Simulation summary

1. monoclinic VZrSi2O7 (C2), neutral Zr self-interstitial, 33-atom supercell: r2SCAN meta-GGA computed widest gap near the Fermi level 0.726 eV, computed gap between filled and empty levels 0.726 eV
2. orthorhombic SnGeO4 (Cmmm): sX-LDA computed widest gap near the Fermi level 2.889 eV, computed gap between filled and empty levels 2.889 eV
3. rhombohedral Fe2BaP2O8 (R-3), Sn substitutional on P, 12.5% Sn substitution: r2SCAN meta-GGA computed widest gap near the Fermi level 0.842 eV [measured: undoped Fe2BaP2O8 (R-3): optical gap 1.5 eV (optical spectroscopy)]
4. tetragonal La2BaS4 (I-42d), Sr substitutional on Ba, on 1 of 4 sublattice sites: DSH computed widest gap near the Fermi level 3.387 eV, computed gap between filled and empty levels 3.387 eV
5. Cu2CdGeSSe3 (P1), Hg substituting for Cd, 1 in 5: r2SCAN meta-GGA computed widest gap near the Fermi level 0.230 eV, computed gap between filled and empty levels 0.230 eV
6. monoclinic Al2InSc3N6 (C2/m): GW (G0W0 from r2SCAN) computed widest gap near the Fermi level 2.444 eV, computed gap between filled and empty levels 2.444 eV
7. tetragonal NbRb2SeCl5 (I4mm), Mo substitutional on Nb, on 1 of 4 sublattice sites: HSE06 hybrid DFT computed widest gap near the Fermi level 2.227 eV, computed gap between filled and empty levels 2.227 eV, net spin moment of the cell 1 μB, largest spin moment on one atom 1.106 μB
8. trigonal SnGeSeTe (P3m1), I substitutional on Se (site 2 of 3), on 1 of 9 sublattice sites: HSE06 hybrid DFT computed widest gap near the Fermi level 0.390 eV, computed gap between filled and empty levels 0.000 eV
9. Y2VPO8 (I-4m2), Sb substituting for P, 1 in 4: DD-RSH-CAM computed widest gap near the Fermi level 6.810 eV, computed gap between filled and empty levels 6.810 eV
10. rhombohedral TaLa2NaO6 (R3), S substitutional on O (site 1 of 2), on 1 of 24 sublattice sites: r2SCAN meta-GGA computed widest gap near the Fermi level 4.075 eV, computed gap between filled and empty levels 4.075 eV
11. MnCa2I6, neutral Mn vacancy in a sheet, 36-atom supercell: r2SCAN+rVV10 (remark: doubtful: the moment doesn't fit the electron count, so bands are partly filled on this k-mesh) computed widest gap near the Fermi level 2.687 eV, computed gap between filled and empty levels 0.000 eV
12. scheelite zirconium germanate, Cd substitutional on Zr, on 1 of 4 sublattice sites: HSE06 hybrid DFT computed widest gap near the Fermi level 4.407 eV, computed gap between filled and empty levels 0.168 eV, net spin moment of the cell 2 μB, largest spin moment on one atom 0.371 μB
13. 8H-silicon carbide, Nb substitutional on Si (site 2 of 4), 4.17% Nb substitution: HSE06 hybrid DFT computed widest gap near the Fermi level 2.373 eV, computed gap between filled and empty levels 0.000 eV [measured: undoped SiC (8H, P63mc): band gap 2.86 eV (indirect, exciton gap)]
14. hexagonal GdCsS2 (P63/mmc), neutral Cs vacancy, 32-atom supercell: B3PW91 (remark: doubtful: the k-mesh, or the interpolation on it, may be too coarse) computed widest gap near the Fermi level 2.691 eV
15. gamma-silver sulfide iodide, Br substitutional on I, on 1 of 9 sublattice sites: HSE06 hybrid DFT computed widest gap near the Fermi level 1.624 eV, computed gap between filled and empty levels 1.624 eV [measured: undoped Ag3SI (β, Pm-3m): optical gap 1.11 eV (298 K, annealed, photoacoustic spectroscopy)]
16. orthorhombic AuCs4Br3 (Cmmm): LC-ωPBE computed widest gap near the Fermi level 8.177 eV, computed gap between filled and empty levels 8.177 eV
17. Li2FeSiO4 (Pmn21), Sb substituting for Fe, 1 in 4: r2SCAN+rVV10 computed widest gap near the Fermi level 1.438 eV, computed gap between filled and empty levels 0.000 eV
18. monoclinic H2CdO2, Zn substitutional on Cd, on 1 of 6 sublattice sites: PBE0 computed widest gap near the Fermi level 4.263 eV, computed gap between filled and empty levels 4.263 eV [measured: H2CdO2 (P-3m1): band gap 4.45 eV (nanostructure, 40 nm, optical absorption)]
19. β-CaB2H8 (P42/m), Ge substitutional on B, on 1 of 8 sublattice sites: r2SCAN meta-GGA computed widest gap near the Fermi level 3.536 eV, computed gap between filled and empty levels 0.989 eV
20. AuAgF6 (P312), Cl substituting for F, 1 in 18: PBEsol+D3 computed widest gap near the Fermi level 0.227 eV, computed gap between filled and empty levels 0.227 eV
21. monoclinic silica (C2/m), As substitutional on Si (site 1 of 3), on 1 of 12 sublattice sites: r2SCAN meta-GGA computed widest gap near the Fermi level 2.625 eV, computed gap between filled and empty levels 1.538 eV [measured: undoped SiO2 (hexagonal, P3121): band gap 8.9 eV (direct)]
22. triclinic Au3ScO6 (P-1): HSE06 hybrid DFT (remark: doubtful) computed widest gap near the Fermi level 2.554 eV, computed gap between filled and empty levels 2.554 eV
23. tetragonal strontium aluminum niobate (I4/m), Cl substitutional on O (site 1 of 2), on 1 of 24 sublattice sites: MGGAC computed widest gap near the Fermi level 3.574 eV, computed gap between filled and empty levels 0.000 eV
24. rhombohedral Zn2STe (R3m), neutral Zn vacancy (next to 3 S and 1 Te), 32-atom supercell: r2SCAN meta-GGA computed widest gap near the Fermi level 1.528 eV, computed gap between filled and empty levels 0.000 eV [measured: undoped ZnS0.5Te0.5 (alloy): band gap 2.36 eV]
25. tetragonal platinum(II) sulfide (P42/m), Mo substitutional on Pt (site 3 of 3), on 1 of 16 sublattice sites: HSE06 hybrid DFT (remark: doubtful) computed widest gap near the Fermi level 0.531 eV [measured: undoped PtS (tetragonal, B17, P42/mmc): optical gap 0.8 eV (polycrystal)]
26. orthorhombic Zn4MgO5 (Immm), Cd substitutional on Zn (site 1 of 2), on 1 of 20 sublattice sites: DFT (PBEsol) computed widest gap near the Fermi level 1.161 eV, computed gap between filled and empty levels 1.161 eV [measured: Mg0.2Zn0.8O (wurtzite, P63mc): band gap 3.58 eV (film, 300 K, UV-Vis transmittance and reflectance)]
27. cubic VCsCl6 (F-43m), Se substitutional on Cl, on 1 of 24 sublattice sites: HSE06 hybrid DFT (remark: doubtful) computed widest gap near the Fermi level 1.001 eV
28. tetragonal V5Cs2O13 (I4mm), neutral Ne interstitial, 40-atom supercell: HISS (remark: doubtful) computed widest gap near the Fermi level 3.303 eV
29. tetragonal SnSi3 (P-4m2): HSE12 computed widest gap near the Fermi level 0.790 eV, computed gap between filled and empty levels 0.790 eV
30. trigonal Al2InScN4 (P3m1), C substitutional on N (site 1 of 8), on 1 of 32 sublattice sites: HSE06 hybrid DFT computed widest gap near the Fermi level 1.264 eV, computed gap between filled and empty levels 0.000 eV
31. rhombohedral Pb2ScLiO6 (R3), In substitutional on Pb (site 1 of 2), 7.14% In substitution: PBE0 (remark: doubtful: the run may have ended in a false, metastable or unconverged electronic or spin state) computed widest gap near the Fermi level 1.959 eV, computed gap between filled and empty levels 0.000 eV
32. Ba2ZrSnO6 (I4/mmm), H substituting for O, 1 in 18: HSE06 hybrid DFT (remark: doubtful: a hybrid seldom loses a moment, so this one has probably kept a false state from its start) computed widest gap near the Fermi level 3.886 eV, computed gap between filled and empty levels 0.000 eV, net spin moment of the cell 0.000 μB, largest spin moment on one atom 0.000 μB [measured: undoped BaZr0.5Sn0.5O3 (alloy, Pm-3m): band gap 4.2 eV (UV-vis diffuse reflectance at room temperature)]